With HSE06, we obtain for CsHf$_{2}$LaO$_{6}$ (Cmmm) a calculated energy band gap of 5.09 eV.
Calculations on O$_{9}$P$_{3}$Y (Cc) with r²SCAN0 yield a calculated energy band gap of 8.85 eV.
Calculations on F$_{6}$PbPd (R$\bar{3}$) with PBE yield a calculated energy band gap of 1.63 eV.
Calculations on CaH$_{3}$N (Pmmn) with GW (G0W0@r²SCAN) yield a calculated energy band gap of 5.74 eV.
Calculations on Na2Ca2(CO3)3 (Amm2) with HSE06 yield a calculated energy band gap of 6.66 eV. When Na2Ca2(CO3)3 (Amm2) is measured, the optical gap is 6.05 eV (powder, UV cutoff edge in diffuse reflectance).
Calculations on F$_{5}$LiNRe (P$\bar{1}$) with r2SCAN yield a calculated energy band gap of 0.93 eV.
With PBE, we obtain for CaCo$_{2}$ (Fd$\bar{3}$m) a calculated energy band gap of 0.00 eV.
With an optimally tuned hybrid with spin-orbit coupling, we obtain for Hg$_{2}$O$_{4}$Si (I4$_{1}$/a) a calculated energy band gap of 5.41 eV.
With r2SCAN, we obtain for AlNiSc (P4$_{1}$22) a calculated energy band gap of 0.00 eV.
Calculations on MoNbO$_{6}$Sr$_{2}$ (I4/m) with HSE06+D3 yield a calculated energy band gap of 1.23 eV.
Calculations on Fe$_{8}$Sb (R$\bar{3}$) with r2SCAN yield a calculated energy band gap of 0.00 eV.
With r2SCAN, we obtain for Eu2TeF2 (I4/mmm) a calculated energy band gap of 0.50 eV.
Calculations on Co$_{2}$Cs$_{2}$O$_{5}$ (C2) with r²SCAN+U yield a calculated energy band gap of 1.71 eV.
Calculations on Ca$_{3}$NP (Pnma) with DD-RSH-CAM yield a calculated energy band gap of 2.41 eV.
Calculations on C$_{3}$N$_{3}$RhSr$_{3}$ (P6$_{3}$/m) with r2SCAN yield a calculated energy band gap of 0.98 eV.
With HSE06, we obtain for CuF$_{6}$Na$_{4}$ (P$\bar{1}$) a calculated energy band gap of 4.92 eV.
Calculations on LiAc(SO4)2 (P-3m1) with HSE06 yield a calculated energy band gap of 7.35 eV.
With HSE06, we obtain for O'3-NaNiO$_{2}$ a calculated energy band gap of 2.09 eV.
Calculations on Lu$_{2}$Mo$_{3}$O$_{12}$ (Fmm2) with HSE06 yield a calculated energy band gap of 4.24 eV.
Calculations on Bi$_{2}$HgO$_{2}$Se$_{2}$ (C2/m) with HSE06+D3 yield a calculated energy band gap of 1.77 eV.
With PBE0, we obtain for F$_{5}$RbSi (Pna2$_{1}$) a calculated energy band gap of 10.21 eV.
Calculations on Cs2AgBiF6 (Fm-3m) with DD-r²SCANH with spin-orbit coupling yield a calculated energy band gap of 5.58 eV.
Calculations on Ca$_{2}$HgO$_{3}$ (R$\bar{3}$m) with HSE06 yield a calculated energy band gap of 3.51 eV.
With r2SCAN, we obtain for O$_{6}$SbV$_{2}$ (P4$_{2}$/mnm) a calculated energy band gap of 0.00 eV.
With HSEsol, we obtain for Rb$_{2}$Se$_{2}$ (P$\bar{6}$2m) a calculated energy band gap of 1.79 eV.
With r²SCANh, we obtain for AlLiS$_{2}$ (P$\bar{4}$m2) a calculated energy band gap of 4.34 eV.
With r²SCAN+rVV10, we obtain for In$_{2}$Sb$_{4}$SnZn (I$\bar{4}$2m) a calculated energy band gap of 0.11 eV.
Calculations on Cs$_{2}$I$_{6}$NaY (Fm$\bar{3}$m) with an optimally tuned hybrid with spin-orbit coupling yield a calculated energy band gap of 5.48 eV. Measurements on Cs2I6NaY (P21/c) find an optical gap of 3.65 eV (powder, diffuse reflectance).
Calculations on YAP (AlO$_{3}$Y) (start: r²SCAN) with GW (G0W0@r²SCAN) yield a calculated energy band gap of 8.26 eV.
With r2SCAN, we obtain for CrKP$_{2}$Se$_{7}$ (C2) a calculated energy band gap of 1.66 eV.
With r2SCAN, we obtain for Rh3PtBi2Sb2 (Pm) (no spin) a calculated energy band gap of 0.00 eV.
With HSE06, we obtain for Tl3Cl5 (P-42m) a calculated energy band gap of 2.54 eV.